When Ba2CaReO6 (P-1, triclinic) is calculated with r2SCAN meta-GGA (remark: has imaginary modes; without LO-TO splitting), the ω_max(Γ) is 810 cm^-1. We ran r2SCAN meta-GGA on BaHf2O5 (C2/m) and found that its heat capacity per unit mass at constant volume and 298 K is 0.279 kJ/(kg K). We ran r2SCAN meta-GGA on Eu2BN2Br (R-3m, rhombohedral) and found that its ΔHf is -1.59 eV/atom. We ran r2SCAN meta-GGA on Y2ScInS6 (R3) (remark: signs depend on the cell's orientation) and found that its lattice-mediated part of the Pockels coefficient r33 is 2.13 pm/V, its lattice-mediated part of the Pockels coefficient r22 is -0.52 pm/V, its lattice-mediated part of the Pockels coefficient r11 is -0.57 pm/V, its lattice-mediated part of the Pockels coefficient r13 is -0.10 pm/V, its lattice-mediated part of the Pockels coefficient r41 is -0.31 pm/V and its lattice-mediated part of the Pockels coefficient r51 is 0.22 pm/V. When Mg4AuIn2 (I4/mmm, tetragonal) is calculated with PBEsol with spin–orbit coupling, the temperature coefficient of resistivity at 300 K is 0.35 % per K, the resistivity ρ at T = 77 K is 1.7 μΩ cm, the lowest 8 nm nanowire resistivity among the three axes at 300 K is 18 μΩ cm, the electronic mean free path λ at T = 300 K weighted by contribution to the current is 15 nm, the Drude momentum relaxation time at 300 K is 13 fs and the electronic contribution to the thermal conductivity at 300 K (Wiedemann–Franz law) is 84 W m-1 K-1. When La4FeGa3O12 (P-1, triclinic) is calculated with r2SCAN+U, the RMS atomic displacement (Ga, a axis, 298 K) is 0.059 Å, the root-mean-square displacement of gallium atoms along b at 298 K is 0.059 Å, the Ga c-axis RMS displacement at 298 K is 0.059 Å, the RMS atomic displacement (O, a axis, 298 K) is 0.080 Å, the root-mean-square displacement of oxygen atoms along b at 298 K is 0.085 Å and the O c-axis RMS displacement at 298 K is 0.081 Å. We ran r2SCAN+rVV10 on AgPb4O4Cl (P4/n, tetragonal) (temp. 300 K) and found that its phonon thermal conductivity is 1.3 W m-1 K-1, its lattice thermal conductivity without isotope scattering is 1.3 W m-1 K-1, its lattice thermal conductivity at a crystallite size of 100 nm is 0.99 W m-1 K-1, its phononic thermal diffusivity is 0.74 mm²/s, its CV is 1.79 MJ/(m³ K) and its anharmonic phonon linewidth as a percentage of phonon frequency (weighted by heat capacity) is 6.3. We ran r2SCAN with spin–orbit coupling on Sr2Ca3Sb4 (P21/c, monoclinic) (remark: The undoped crystal's own electrons and holes change the coefficient by 10 μV/K or more up to 10¹⁸ per cm³ at 300 K, up to 10²⁰ at 600 K and up to 10²⁰ at 900 K, and the second set's often at heavier doping and lower temperature too. Those values, of which some even have their sign reversed, hang on the gap, and on giving electrons and holes the same relaxation time. r2SCAN usually makes a gap too narrow. HSE06 gives these bands a gap of 0.52 eV) and found that its intrinsic Seebeck coefficient along the least conductive principal axis at 300 K is 197 uV/K, its intrinsic Seebeck coefficient along the least conductive principal axis at 600 K is 105 uV/K and its intrinsic Seebeck coefficient along the least conductive principal axis at 900 K is 85 uV/K. When Sr3Se2S (P-3m1, trigonal) (temp. 600 K) is calculated with r2SCAN+rVV10, the phonon thermal conductivity is 4.0 W m-1 K-1, the lattice thermal conductivity without isotope scattering is 4.0 W m-1 K-1, the lattice thermal conductivity at a crystallite size of 100 nm is 3.1 W m-1 K-1, the phononic thermal diffusivity is 2.8 mm²/s, the CV is 1.40 MJ/(m³ K) and the anharmonic phonon linewidth as a percentage of phonon frequency (weighted by heat capacity) is 2.2. When Fe(TeO3)F (P21/c, monoclinic) (temp. 300 K) is calculated with r2SCAN+U, the phonon thermal conductivity along the a axis is 5.0 W m-1 K-1, the lattice thermal conductivity along [010] is 4.1 W m-1 K-1 and the lattice thermal conductivity κl in the c direction is 5.3 W m-1 K-1. We ran r2SCAN meta-GGA on Nb12WO33 (C2) and found that its Raman shift of the strongest line is 577 cm^-1, its area fraction of the most intense Raman line in per cent is 9, its Raman efficiency dS/dΩ of the most intense line is 470 ×10⁻⁹ per cm per sr, its Raman efficiency (total) is 5300 ×10⁻⁹ per cm per sr and its average electronic contribution to the dielectric constant is 5.08. In experiments on K2PtCl6 (Fm-3m), the highest zone-centre phonon is 346 cm⁻¹ (cubic, powder, Raman and INS). When antifluorite dipotassium hexachloroplatinate (Fm-3m, cubic) is calculated with r2SCAN+rVV10 (remark: has imaginary modes; without LO-TO splitting), the ω_max(Γ) is 353 cm^-1. When hole carriers in Ca2ZnN2 (I4/mmm, tetragonal) is calculated with HSE06 with spin–orbit coupling, the Seebeck coefficient at 300 K and a carrier concentration of 1e+18 cm⁻³ is 574 uV/K, the Seebeck coefficient at 300 K and a carrier concentration of 1e+19 cm⁻³ is 378 uV/K, the Seebeck coefficient at 300 K and a carrier concentration of 1e+20 cm⁻³ is 196 uV/K and the Seebeck coefficient at 300 K and a carrier concentration of 1e+21 cm⁻³ is 64 uV/K. We ran PBEsol with spin–orbit coupling on Mg4RhPtSi2 (P-6m2, hexagonal) and found that its Tc (μ* = 0.10) is 0.00 K and its Tc (μ* = 0.16) is 0.00 K. When barium aluminum borate difluoride (P-62c, hexagonal) is calculated with HSE06 hybrid DFT, the ε∞ is 2.60, the optical refractive index is 1.61, the optical anisotropy Δn is 0.038, the sub-gap reflectivity R is 0.055 and the electronic polarisability is 8.06 Å³ per formula unit. We ran HSE06 with spin–orbit coupling on electrons in KH4C2PO6 (P21) (remark: The electrons are so heavy that they may hop rather than move in bands, which the calculation assumes) and found that its Seebeck coefficient at 900 K and a carrier concentration of 1e+18 cm⁻³ is -801 uV/K, its Seebeck coefficient at 900 K and a carrier concentration of 1e+19 cm⁻³ is -603 uV/K, its Seebeck coefficient at 900 K and a carrier concentration of 1e+20 cm⁻³ is -404 uV/K and its Seebeck coefficient at 900 K and a carrier concentration of 1e+21 cm⁻³ is -201 uV/K. We ran HSE06 with spin–orbit coupling on ScCuSi (P-62m, hexagonal) and found that its σ/τ (undoped, 300 K) is 100 ×10¹⁸ per Ω m s, its σ/τ (undoped, 600 K) is 100 ×10¹⁸ per Ω m s and its σ/τ (undoped, 900 K) is 100 ×10¹⁸ per Ω m s. We ran r2SCAN with spin–orbit coupling on conduction-band electrons in indium tribromide (C2/m, monoclinic) and found that its peak τ-scaled power factor σS²/τ at 300 K is 10 ×10¹⁰ W/(m K² s), its peak τ-scaled power factor σS²/τ at 600 K is 24 ×10¹⁰ W/(m K² s) and its peak τ-scaled power factor σS²/τ at 900 K is 32 ×10¹⁰ W/(m K² s). When BiCoSeO6 (P-31c, trigonal) is calculated with r2SCAN+U, the dimensionless Fröhlich coupling strength for electrons is 2.44, the electron polaron binding energy is 119 meV, the electron-polaron mass m_pol is 1.7 m_0 and the mean LO phonon frequency ωLO is 47 meV. When RbF (Fm-3m) is measured, the zone-centre LO phonon is 286 cm⁻¹ (NaCl structure, 80 K, inelastic neutron scattering). We ran r2SCAN meta-GGA on rock-salt rubidium fluoride (Fm-3m, cubic) and found that its max. polar LO freq. is 273 cm^-1. We ran HSE06 with spin–orbit coupling on CaMg2Bi2 (P-3m1, trigonal) and found that its intrinsic S at T = 300 K (DOS scattering model) is 302 uV/K, its intrinsic S at T = 600 K (DOS scattering model) is 250 uV/K and its intrinsic S at T = 900 K (DOS scattering model) is 190 uV/K. We ran r2SCAN+U on BaFe(AsO4)2 (C2, monoclinic) (remark: has imaginary modes) and found that its most imaginary phonon frequency is -37 cm^-1, its max. phonon frequency is 900 cm^-1 and its highest LO phonon frequency at Γ is 892 cm^-1. When perovskite thulium cobaltite (temp. 300 K) is calculated with r2SCAN+U, the size of cubic forces relative to harmonic forces in per cent for classical thermal motion is 14, the percentage contribution of four-phonon processes to the scattering of heat-carrying phonons is 6 and the percentage of κ_lat carried by phonon coherences is 3. Experimentally, ZnGeN2 (alloy, P63mc) has a refractive index of 2.35 (film, at 632.8 nm, rutile prism coupling). We ran r2SCAN meta-GGA on zinc germanium dinitride (P21/c, monoclinic) and found that its ε∞ is 5.36, its ionic part of the relative permittivity is 4.32, its optical refractive index is 2.32, its optical anisotropy Δn is 0.044, its sub-gap reflectivity R is 0.157 and its electronic polarisability is 6.76 Å³ per formula unit.